Q: What does GGA-PBE give for Mg2PtCuIn2 (Fdd2, No. 43)?
A: The calculated band gap is 0.00 eV.

Task: estimate the r²SCAN result for CaRu2Ga2 (I4/mmm, No. 139).
Answer: calculated band gap 0.00 eV

Task: estimate the r²SCAN result for NaHgAs (P63/mmc, No. 194).
Answer: calculated band gap 0.00 eV

Q: What does HSEsol give for LiNbI2Br4 (C2)?
A: The calculated band gap is 1.68 eV.

Task: estimate the HSE result for Rb3PdF5 (P4/mbm, No. 127).
Answer: calculated band gap 4.71 eV

Task: estimate the HSE result for BaLu3ZrN5 (R3m, No. 160).
Answer: calculated band gap 0.78 eV

Task: estimate the r²SCAN result for CsNp2O7 (P4mm).
Answer: calculated band gap 0.54 eV

Q: What does r2SCAN+rVV10 give for TlFe2VS4 (Cm)?
A: The calculated band gap is 0.63 eV.

Q: What does r2SCANh give for Al2SiCN2 (P63mc, No. 186)?
A: The calculated band gap is 4.58 eV.

Task: estimate the GGA-PBE result for Rh2NbIn (Fm-3m, No. 225).
Answer: calculated band gap 0.00 eV

Task: estimate the r²SCAN result for NaLaOsN4 (P21, No. 4).
Answer: calculated band gap 2.53 eV

Task: estimate the GGA-PBE result for ZrNCl (zirconium nitride chloride) (Pmmn, No. 59).
Answer: calculated band gap 1.83 eV
As measured, ZrNCl (R-3m) has a band gap of 2.5 eV.

Task: estimate the r²SCAN result for KNaSiO3 (C2/m, No. 12).
Answer: calculated band gap 4.39 eV

Task: estimate the r2SCANh result for CaCdB2O5 (Pc, No. 7).
Answer: calculated band gap 4.71 eV

Task: estimate the r²SCAN result for Na2Ba2B10O17(OH)2 (C2, No. 5).
Answer: calculated band gap 5.47 eV

Task: estimate the r²SCAN result for LiMoF5 (P4/n, No. 85).
Answer: calculated band gap 1.07 eV

Task: estimate the HSE result for KCuHfS3 (Cmcm, No. 63).
Answer: calculated band gap 1.65 eV
When it is measured, the optical gap is 1.7 eV (roughly, at an unstated temperature, by diffuse reflectance, on a powder).

Task: estimate the HSE result for CrTeBr (P3m1, No. 156).
Answer: calculated band gap 1.03 eV

Q: What does HSE give for Lu2O2S (Pnma)?
A: The calculated band gap is 3.90 eV.
Measurements on Lu2O2S (P-3m1) find an optical gap of 4.48 eV (at an unstated temperature, by diffuse reflectance, on a powder).

Task: estimate the DD-r2SCANH result for K3(CO3)F (R-3c, No. 167).
Answer: calculated band gap 8.85 eV

Task: estimate the r²SCAN result for V2F9 (P1, No. 1).
Answer: calculated band gap 0.12 eV

Q: What does HSE give for LiBC2O6 (I-42d, No. 122)?
A: The calculated band gap is 7.14 eV.

Q: What does r2SCAN+rVV10 give for KTiBr3 (Pnma)?
A: The calculated band gap is 0.86 eV.

Task: estimate the HSE result for LiSrAs (Pnma).
Answer: calculated band gap 1.71 eV